DFT results

- MgIrAs2 (R3m): DFT (PBE) a-axis lattice constant 4.066 angstrom, c-axis lattice parameter 20.09 angstrom, crystal density 6.344 g/cm^3, mean NN distance 2.426 angstrom, shortest Ir–neighbor distance in the first coordination shell 2.357 angstrom, longest Ir bond length in the first coordination shell 2.408 angstrom
- PbAl2SnO6 (P4/mmm): DFT (PBE) D(E) averaged from about 0.2 eV below to about 0.2 eV above EF 0.223 states/eV per atom, VRH shear modulus G 25.39 GPa, E_Hill 72.45 GPa, stiffness matrix element C11 194.9 GPa, stiffness matrix element C12 186.7 GPa, stiffness matrix element C13 106.5 GPa
- W2MoO9 (Cmmm), biaxially strained by +1.2% in the (001) plane: PET-OMat-S (machine-learned potential) average volume per atom 16 Å³ per atom
- Hg2ZnTe3 (C2), +0.5% uniaxial strain along [100]: DFT (PBE) energy relative to the unstrained structure 0.073 meV atom⁻¹, σ_uniaxial (tensile > 0) 0.145 GPa
- BiSb3Se2Te4, sheet, +0.5% uniaxial strain along a shortest lattice vector: HSE06@PBE calculated E_gap 1.0 eV
- WSSe (P-3m1), under uniaxial strain of -0.75% in the [11-20] direction: PBE+D3(BJ) (remark: without LO-TO splitting) highest-frequency Γ mode without LO–TO splitting 422 1/cm [experimental value: WSSe (Janus 2H-type monolayer, P3m1): highest zone-centre phonon 420 cm⁻¹ (monolayer, 298 K, Raman)]
- MgZn2S2Se (P3m1): DFT (PBE) E_f -1.0 eV per atom
- Ga5InAs6 (P3m1): DFT (r2SCAN) stiffness matrix element C13 32.50 GPa, stiffness matrix element C33 145.1 GPa, stiffness matrix element C44 37.98 GPa, Voigt-Reuss-Hill Poisson ratio ν_VRH 0.243, empirically predicted hardness HV 6.465 GPa, vL (polycrystal) 4.862 km/s